DFT results

Calculations on NaLiTe (space group No. 129) with HSE06+D3 yield a calculated minimum vertical gap between the valence and conduction bands of 3.40 eV, a ρ_calc of 3.50 g/cm3 and an energy relative to competing phases of 80 meV/atom. Calculations on ZrTa2O7 (space group No. 119) with HSE06 yield a calculated minimum vertical gap between the valence and conduction bands of 4.56 eV. Calculations on LiAl4O5(OH)3 (space group No. 8) with HSE06 yield a calculated minimum vertical gap between the valence and conduction bands of 7.83 eV. With r2SCAN, we obtain for YSc2N3 (space group No. 164) a calculated minimum vertical gap between the valence and conduction bands of 1.12 eV. Calculations on PdB5P7O26 (space group No. 3) with HSE06 yield a calculated minimum vertical gap between the valence and conduction bands of 3.58 eV. Calculations on Y7ScO12 (space group R-3) with HSE06 yield a calculated minimum vertical gap between the valence and conduction bands of 5.93 eV, a calculated band gap including spin-orbit coupling of 5.91 eV, a ρ_calc of 4.95 g/cm3 and an energy relative to competing phases of 3 meV/atom. Calculations on Sn2Ta2O9 (space group No. 15) with HSE06 yield a calculated minimum vertical gap between the valence and conduction bands of 4.31 eV and a calculated band gap including spin-orbit coupling of 4.31 eV. With HSE06, we obtain for LuSi3O (space group No. 164) a calculated minimum vertical gap between the valence and conduction bands of 1.77 eV. Calculations on LaY3Rh3PtSbTe3 (space group No. 160) with HSE06 yield a calculated minimum vertical gap between the valence and conduction bands of 0.77 eV. With HSE06, we obtain for Ba4YBi2TaO12 (space group No. 146) a calculated minimum vertical gap between the valence and conduction bands of 2.50 eV. With HSE06, we obtain for K5Na2LiSi8 (space group No. 19) a calculated minimum vertical gap between the valence and conduction bands of 2.28 eV. Calculations on Tl2Zn3Se4 (space group No. 26) with HSE06 yield a calculated minimum vertical gap between the valence and conduction bands of 2.05 eV. Calculations on Al2SiO5 (space group C2/c) with r2SCAN yield a calculated minimum vertical gap between the valence and conduction bands of 6.21 eV. As measured, Al2SiO5 (Pnma) has a band gap of 9.1 eV (single crystal, XPS valence edge plus core-level electron energy loss onset). Calculations on ZnB2O4 (space group I-4) with HSE06 yield a calculated minimum vertical gap between the valence and conduction bands of 7.35 eV. With HSE06, we obtain for LaBi3Ge3Se9S3 (space group No. 161) a calculated minimum vertical gap between the valence and conduction bands of 2.25 eV. Calculations on BeSi6C6 (space group No. 12) (spin polarisation off) with HSE06 yield a calculated minimum vertical gap between the valence and conduction bands of 2.59 eV and a ρ_calc of 2.97 g/cm3.